First-principles data

- ordered Ga0.4Al0.6N [I4/mmm, #139], (110) surface, 8.2 Å film: DFT-r2SCAN theoretical E_g (direct) 2.460 eV; vs lab value: Ga0.4Al0.6N (alloy, P63mc): band gap = 5.0 eV (film, 10 K, band-edge photoluminescence peak)
- Zn3Hg2S4Se [Cm, #8], (010) surface, 5.9 Å film: DFT-HSE06 theoretical E_g (direct) 2.525 eV
- Ca2AsH [P4/nmm, #129], (100) surface, 8.7 Å film: DFT-r2SCAN theoretical E_g (direct) 1.823 eV
- potassium palladium telluride (K2Pd3Te4) [Fmmm, #69], (001) surface, 13.5 Å film: DFT-HSE06 theoretical E_g (direct) 1.148 eV
- mercury thallium chloride (HgTlCl) [P4/nmm, #129], (100) surface, 8.7 Å film: DFT-HSE06 theoretical E_g (direct) 2.522 eV
- SrHfP2 [R3m], (11-20) surface, 7.6 Å film: DFT-r2SCAN theoretical E_g (direct) 0.655 eV
- LaZnPS [R-3m], (11-20) surface, 10.8 Å film: DFT-r2SCAN theoretical E_g (direct) 1.597 eV
- ordered Cd0.75Hg0.25S [Pmn2_1, #31]: DFT-PBEsol theoretical E_g (direct) 0.684 eV
- MgRb2HF3, (100) surface slab, about 10 Å thick ({100} on the underlying tetragonal axes): DFT-HSE06 theoretical E_g (direct) 4.716 eV
- BiYO2I2 [P4mm, #99], 2D sheet, 1 layer: HSEsol theoretical E_g (direct) 3.218 eV
- HgSbAs [P3m1, #156], (11-20) surface, 9.9 Å film: BEEF-vdW theoretical E_g (direct) 0.580 eV
- BiTaO4 [Cm], (010) surface, 7.9 Å film: DFT-HSE06 theoretical E_g (direct) 4.531 eV; vs lab value: bulk BiTaO4 (P-1): band gap = 2.77 eV (powder, UV-visible diffuse reflectance)
- Hf3Se4Te2 [C2/m, #12], 2D sheet, 1 layer: TM (remark: doubtful: the gap is so narrow that the bands may be crossed or inverted) theoretical E_g (direct) 0.344 eV
- potassium zinc antimonide (K4ZnSb2) [R-3m, #166], (10-10) surface, 5.1 Å film: DFT-HSE06 theoretical E_g (direct) 0.660 eV
- GeSb2Te4 [Pbam, #55]: DFT-r2SCAN (remark: doubtful: the gap is so narrow that the bands may be crossed or inverted) theoretical E_g (direct) 0.295 eV
- Ga2MgSiAs4 [I-42m, #121]: HSE12 theoretical E_g (direct) 1.845 eV
- In5N2As2Sb [R3m, #160], (11-20) surface, 8.0 Å film: vdW-DF2 theoretical E_g (direct) 0.245 eV
- PtSn2S4Se2 [Cm, #8], 2D sheet, 2 layers: HSE06+D3 theoretical E_g (direct) 2.079 eV
- Al2Si2O7 [C2/m]: DFT-r2SCAN theoretical E_g (direct) 6.225 eV
- Ra2Si [Fm-3m]: DFT-r2SCAN (remark: doubtful: the gap is so narrow that the bands may be crossed or inverted) theoretical E_g (direct) 0.214 eV
- Ag3PTe4 [Pmn2_1, #31], (110) surface, 11.3 Å film: DFT-r2SCAN theoretical E_g (direct) 0.913 eV
- Mo2SSe2Te [Cm], sheet, 1 layer: HSE06+D3 theoretical E_g (direct) 1.917 eV
- SrScIn intermetallic [P4/nmm, #129], (100) surface, 4.9 Å film: DFT (LDA) theoretical E_g (direct) 0.302 eV
- lanthanum yttrium oxide (LaYO4) [Cm, #8]: HISS (remark: doubtful: the k-points may have missed a band edge, or a crossing of bands) theoretical E_g (direct) 6.584 eV